DFT results

[PET-MAD-S 1.6 (machine-learned potential)] ZnTe [F-43m], -0.5% biaxial strain in the (001) plane: orientation-averaged phonon thermal conductivity at 300 K = 30.06 W/m·K, lattice contribution to the thermal conductivity normal to the c axis at 300 K = 30.02 W/m·K, lattice thermal conductivity in the c direction at 300 K = 30.15 W/m·K, isotropic average of the lattice thermal conductivity tensor at 300 K in the absence of isotopic disorder = 31.65 W/m·K [experiment: unstrained ZnTe (F-43m): thermal conductivity = 18 W/(m K) (300 K); unstrained ZnTe (cubic, F-43m): thermal conductivity = 0.18 W/(cm K) (300 K)]
[DFT (PBEsol)] trigonal Ga3AlAs2Bi2 [P3m1, trigonal] (remark: doubtful: two programs disagree under PBEsol; metallic, and in good metals electrons carry most of the heat; the lattice part leaves out scattering by electrons, so may be too high): orientation-averaged phonon thermal conductivity at 300 K = 4.857 W/m·K, lattice contribution to the thermal conductivity normal to the c axis at 300 K = 5.968 W/m·K, lattice thermal conductivity in the c direction at 300 K = 2.633 W/m·K, isotropic average of the lattice thermal conductivity tensor at 300 K in the absence of isotopic disorder = 4.875 W/m·K
[DFT (PBEsol)] rhombohedral Mg2SeTe [R-3m, rhombohedral], P = 4 GPa (remark: doubtful): orientation-averaged phonon thermal conductivity at 300 K = 5.397 W/m·K, lattice contribution to the thermal conductivity normal to the c axis at 300 K = 5.183 W/m·K, lattice thermal conductivity in the c direction at 300 K = 5.825 W/m·K, isotropic average of the lattice thermal conductivity tensor at 300 K in the absence of isotopic disorder = 5.546 W/m·K
[r2SCAN meta-GGA] zincblende CdSe: orientation-averaged phonon thermal conductivity at 300 K = 9.099 W/m·K, isotropic average of the lattice thermal conductivity tensor at 300 K in the absence of isotopic disorder = 9.446 W/m·K [experiment: CdSe (P63mc): thermal conductivity = 0.063 W/(cm K) (300 K)]
[DFT (PBEsol)] rhombohedral Hg5Se3Te2 [R3m, rhombohedral] (remark: doubtful: two programs disagree under PBEsol; metallic, and in good metals electrons carry most of the heat; the lattice part leaves out scattering by electrons, so may be too high): orientation-averaged phonon thermal conductivity at 300 K = 0.820 W/m·K, lattice contribution to the thermal conductivity normal to the c axis at 300 K = 0.854 W/m·K, lattice thermal conductivity in the c direction at 300 K = 0.752 W/m·K, isotropic average of the lattice thermal conductivity tensor at 300 K in the absence of isotopic disorder = 0.821 W/m·K [experiment: HgTe0.4Se0.6 (alloy, zincblende, F-43m): thermal conductivity = 0.74 W/(m K) (polycrystal, 293 K, lattice part)]
[r2SCAN meta-GGA] rhombohedral MgZnSe2 [R3m, rhombohedral]: orientation-averaged phonon thermal conductivity at 300 K = 14.12 W/m·K, lattice contribution to the thermal conductivity normal to the c axis at 300 K = 14.76 W/m·K, lattice thermal conductivity in the c direction at 300 K = 12.83 W/m·K, isotropic average of the lattice thermal conductivity tensor at 300 K in the absence of isotopic disorder = 15.07 W/m·K
[PET-MAD-S 1.6 (machine-learned potential)] orthorhombic InAl2BP4 [Amm2, orthorhombic]: orientation-averaged phonon thermal conductivity at 300 K = 17.28 W/m·K, isotropic average of the lattice thermal conductivity tensor at 300 K in the absence of isotopic disorder = 17.36 W/m·K